According to GGA-PBEsol, MnZn3 in P63/mmc has a volume of 13.2 Å^3/atom. As measured, MnZn3 (Pm-3m) has a volume of 14.38 Å³/atom (diffraction).
According to GGA-PBEsol, the tungsten molybdenum silicide WMo₂Si₆ in C222 (remark: without LO-TO splitting) has a top zone-centre optical mode of 422 cm-1.
At the GGA-PBE level, Ge₃N₈Si₃ in Pm (+1.5% shear strain between [100] and [010]) shows an elastic strain energy of 0.623 meV atom⁻¹ and a shear stress σ_s of 1.148 GPa.
At the GGA-PBE level, the barium lead titanium oxide BaPbTi₂O₆ in P4mm shows a volume of 13.5 Å^3/atom.